Calculations on hexagonal boron nitride (at 3 GPa) with rev-vdW-DF2 yield a volume of 8 Å3/atom. In the lab, BN (P63/mmc) at ambient pressure shows a volume of 9.04 Å³/atom (diffraction).
With vdW-DF-C09, we obtain for germanium monosulfide (space group F-43m, cubic) an E_f of -0.1 eV per atom. Experimentally, GeS (Pnma) has a formation enthalpy of -69 kJ/mol (298 K).
With DFT-PBEsol, we obtain for Ta2O5 (space group Pmm2) (+4.5% shear strain between [100] and [001]) a calculated bandgap of 2.0 eV. Experimentally, unstrained Ta2O5 (phase not stated) has a band gap of 4.1 eV (approximate value).
With DFT-PBEsol, we obtain for TaMo3N4 (space group R-3m) (at 12 GPa) a near-Fermi-level density of states (DOS, window half-width ≈ 0.2 eV) of 0.634 states/eV per atom.
Calculations on Ti2Si3C5 (space group R3m, rhombohedral) (+0.8% uniaxial strain along [1-100]) with DFT-r2SCAN yield a volume of 11 Å3/atom.
With DFT-r2SCAN, we obtain for Cu3In2ScO6 (space group P-3m1, trigonal) a calculated bandgap of 0.8 eV.
Calculations on ordered Sn0.5Ge0.25Si0.25O2 (space group C2/m, monoclinic) with HSE06@PBE yield a calculated direct band gap of 3.583 eV.
With MACE-MPA-0 (machine-learned potential), we obtain for PbCaTiSnO6 (space group F-43m, cubic) (remark: without LO-TO splitting) a highest Γ-point phonon frequency of 783 1/cm.
With DFT-PBEsol, we obtain for CaVCl5 (space group C2/c) an E_f of -1.7 eV per atom.
With DFT (LDA), we obtain for Pb2BiTaO6 (space group Pmm2, orthorhombic) a direction-averaged hole mass mh (harmonic mean) of 1.321 m_0.
With DFT (LDA), we obtain for beta-diniobium nitride (-2.4% biaxial strain in the (0001) plane) (remark: doubtful: the k-mesh, or the interpolation on it, may be too coarse) a near-Fermi-level density of states (DOS, window half-width ≈ 0.2 eV) of 0.366 states/eV per atom.
With DFT-PBE, we obtain for Y2GeSiO7 (space group Cm) a static dielectric constant of 10.
With DFT-PBEsol, we obtain for Ge6SSe2Te3 (space group C2/m, monoclinic) (at 6 GPa) a volume of 21 Å3/atom.
With DFT-PBE, we obtain for TiVO4 (space group Cmmm) (-3% uniaxial strain along [001]) a calculated bandgap of 0.0 eV.
Calculations on ordered Ge0.25Si0.75O2 (space group P3, trigonal) (-1.5% biaxial strain in the (0001) plane) with DFT-PBEsol yield a calculated bandgap of 5.1 eV.
Calculations on gallium ferrite (space group R32, rhombohedral) (at 4 GPa) with DFT-PBEsol yield a calculated bandgap of 0.6 eV. Experiment gives FeGaO3 (Pna21) at ambient pressure a band gap of 2.7 eV (approximate value, photocatalyst powder).
Calculations on TiCo2Ta (space group P4/mmm, tetragonal) (+1.2% shear strain between [001] and [110]) with DFT-PBE yield a near-Fermi-level density of states (DOS, window half-width ≈ 0.4 eV) of 0.861 states/eV per atom and a maximum local spin moment of 0.974 μB.
Calculations on HfSnC2 (space group Cm, monoclinic) with DFT-PBE yield a volume of 16 Å3/atom.
With DFT-PBEsol, we obtain for Pb2P2S7 (space group C2, monoclinic) (+0.5% uniaxial strain along [001]) an a-axis length of 11.75 Å, a length of lattice vector b of 6.114 Å, a unit-cell parameter c of 7.639 Å, a mass per unit volume of 4.432 g cm⁻³, an average nearest-neighbor distance ⟨dNN⟩ of 2.186 Å and a smallest first-neighbour distance of phosphorus of 1.995 Å.
With AM05, we obtain for YScTa2O8 (space group P2, monoclinic) (+0.8% biaxial strain in the (001) plane) a volume of 12 Å3/atom.
Calculations on ordered Sn1.5Ge0.5C (space group P63mc, hexagonal) with DFT-r2SCAN yield a calculated bandgap of 0.0 eV.
Calculations on ZnGaAlO4 (space group Imma) (+2.4% biaxial strain in the (001) plane, other dimensions held) with PBE+D3(BJ) yield an electron band mass of 0.27 m_0.
Calculations on B2 LiHg with rVV10 yield a volume of 19 Å3/atom. Experiment gives it a volume of 17.76 Å³/atom (diffraction).
Calculations on NaLaZr2O6 (space group Fm-3m, cubic) with DFT-PBE yield an E_f of -3.1 eV per atom.
Calculations on Hf8O13 (space group R-3, rhombohedral) with DFT-PBE yield a shear modulus (VRH average) of 65.66 GPa, a Young's modulus (Voigt–Reuss–Hill average) of 172.6 GPa, an elastic stiffness constant C11 of 241.4 GPa, an elastic stiffness constant C12 of 113.2 GPa and an elastic stiffness constant C13 of 118.1 GPa.
With DFT (LDA), we obtain for InAlO3 (space group R3c, rhombohedral) (+1% biaxial strain in the (0001) plane) a volume of 10 Å3/atom.
Calculations on W5Mo2 (space group I4/mmm, tetragonal) (-1.2% biaxial strain in the (001) plane) with EAM (force field) yield a volume of 16 Å3/atom.
With DFT (LDA), we obtain for HfWO5 (space group Pmn21, orthorhombic) (+0.5% biaxial strain in the (010) plane) a calculated direct band gap of 0.749 eV.
With MS2, we obtain for ordered CsAl0.5Ga0.5S2 (space group C2, monoclinic) (+2.4% biaxial strain in the (001) plane, other dimensions held) an electron band mass of 0.42 m_0.
With SevenNet-l3i5 (machine-learned potential), we obtain for Ti3MoCo8 (space group R3m, rhombohedral) a lowest zone-center optical phonon frequency (negative if imaginary) of 45.42 1/cm.
Calculations on YSc2In3N6 (space group P4mm, tetragonal) (P4mm order with 0% unlike pairs) with DFT (LDA) yield a calculated bandgap of 0.4 eV.
With DFT-PBE, we obtain for delta-AuSn (space group P63/mmc, hexagonal) (at 1 GPa) a volume of 24 Å3/atom. In experiments on AuSn (P63/mmc) at ambient pressure, the volume is 22.35 Å³/atom (diffraction).